Computed values

compound	symmetry	case	measured	theory	remark	result
Ti₂Sn₃Se₁₀	No. 2	-	-	rVV10	-	lattice parameter a 3.778 Å; b-axis length 9.050 Å; lattice parameter c 11.91 Å
CaF2-type nickel disilicide	-	indium atom occupying a nickel lattice site (InNi), 1 out of 16	-	r2SCAN	-	lattice parameter a 5.456 Å; mean distance between the dopant and its 8 nearest neighbours 2.628 Å; volume change per atom 4.325 %
A15 Ta₃Sn	-	aluminum atom occupying a tin lattice site (AlSn), 1 out of 16	-	r2SCAN	-	lattice parameter a 5.287 Å; mean distance between the dopant and its 12 nearest neighbours 2.884 Å; volume change per atom -0.343 %
FePd₃	No. 194	molybdenum atom occupying an iron lattice site (MoFe), 1 out of 6	-	r2SCAN	-	lattice parameter a 5.514 Å; lattice parameter c 4.401 Å; mean distance between the dopant and its 12 nearest neighbours 2.727 Å; volume change per atom 0.624 %
theta-Al2O3	C2/m	-	a = 11.795, b = 2.91, c = 5.621 Å (powder, diffraction structure refinement, on the paper's own axes), density = 3600 kg/m³ (θ, approximate value)	r2SCAN	-	lattice parameter a 11.79 Å; b-axis length 2.909 Å; lattice parameter c 5.619 Å; density 3.621 g/cm^3; ⟨dNN⟩ 1.785 Å; lattice parameter β (conventional cell) 104.1 degrees
BaNi₂Ge	No. 166	cobalt atom occupying a nickel lattice site (CoNi), 1 out of 16	-	r2SCAN	-	lattice parameter a 4.128 Å; lattice parameter c 16.62 Å; mean distance between the dopant and its 6 nearest neighbours 2.426 Å; volume change per atom -0.086 %
Zr2B	R-3m	C substituting for B, 1 in 8	-	r2SCAN	-	lattice parameter a 3.185 Å; lattice parameter c 34.50 Å; mean distance between the dopant and its 3 nearest neighbours 1.819 Å; volume change per atom -1.070 %
Sc₂IrAg	No. 123	-	-	r2SCAN	-	lattice parameter a 4.715 Å; lattice parameter c 3.229 Å
InGaN2	Pm	Pb substituting for In (site 2 of 3), 1 in 6	-	r2SCAN	-	lattice parameter a 5.874 Å; b-axis length 3.370 Å; lattice parameter c 8.303 Å; mean distance between the dopant and its 4 nearest neighbours 2.232 Å; volume change per atom 2.016 %
D019 Ti₃In	-	molybdenum atom occupying a titanium lattice site (MoTi), 1 out of 18	-	r2SCAN	-	lattice parameter a 5.919 Å; lattice parameter c 4.754 Å; mean distance between the dopant and its 12 nearest neighbours 2.927 Å; volume change per atom -0.636 %
MgY₂Rh₃	No. 164	palladium atom occupying a rhodium lattice site (PdRh) (next to 4 Mg and 4 Y), 1 out of 18	-	r2SCAN	-	lattice parameter a 4.701 Å; lattice parameter c 11.50 Å; mean distance between the dopant and its 8 nearest neighbours 2.876 Å; volume change per atom 0.408 %
Ti₄CoSn	No. 124	-	-	r2SCAN	-	lattice parameter a 6.209 Å; lattice parameter c 5.311 Å
BaSr	P63/mmc	K substituting for Ba, 1 in 18	-	r2SCAN	-	lattice parameter a 4.404 Å; lattice parameter c 14.50 Å; mean distance between the dopant and its 12 nearest neighbours 4.426 Å; volume change per atom 0.417 %
Co2Pt7	Fmmm	-	-	r2SCAN	-	lattice parameter a 3.856 Å; b-axis length 11.63 Å; lattice parameter c 11.66 Å
CaLa₂SnN	No. 10	titanium atom occupying a tin lattice site (TiSn), 1 out of 6	-	r2SCAN	-	lattice parameter a 4.948 Å; b-axis length 5.116 Å; lattice parameter c 5.109 Å; mean distance between the dopant and its 12 nearest neighbours 3.545 Å; volume change per atom 0.701 %
MnFe₅Pd₂	No. 47	-	-	PBEsol	-	lattice parameter a 4.028 Å; b-axis length 4.068 Å; lattice parameter c 6.136 Å
BiO₂ (dibismuth tetroxide)	No. 52	germanium atom occupying a bismuth lattice site (GeBi) (site 1 of 2), 1 out of 16	-	r2SCAN	-	lattice parameter a 5.683 Å; b-axis length 12.26 Å; lattice parameter c 5.134 Å; mean distance between the dopant and its 6 nearest neighbours 2.204 Å; volume change per atom -0.189 %
TiNbFe4	F-43m	-	-	r2SCAN	doubtful	lattice parameter a 6.856 Å
Ba2InSbO6	Fm-3m	-	a = 8.269 Å (cubic, doubled cell)	r2SCAN	-	lattice parameter a 8.296 Å
MgPtCuIn	F-43m	-	-	r2SCAN	-	lattice parameter a 6.378 Å
Y2VAsO8	I-4m2	-	-	HSE06	-	lattice parameter a 7.095 Å; lattice parameter c 6.284 Å; density 4.532 g/cm^3; ⟨dNN⟩ 1.796 Å; average distance d_avg from Y to the 8 nearest atoms 2.363 Å
TlIn₄I₅	No. 71	-	-	HSE06	-	lattice parameter a 4.984 Å; b-axis length 7.047 Å; lattice parameter c 24.92 Å; density 4.926 g/cm^3; ⟨dNN⟩ 3.517 Å; shortest interatomic contact 3.514 Å
MgZrPd₂	No. 123	-	-	r2SCAN	-	lattice parameter a 3.264 Å; lattice parameter c 6.563 Å; density 7.799 g/cm^3; ⟨dNN⟩ 2.827 Å; shortest interatomic contact 2.822 Å
CaYSe₂	No. 123	-	-	r2SCAN	-	lattice parameter a 4.114 Å; lattice parameter c 5.827 Å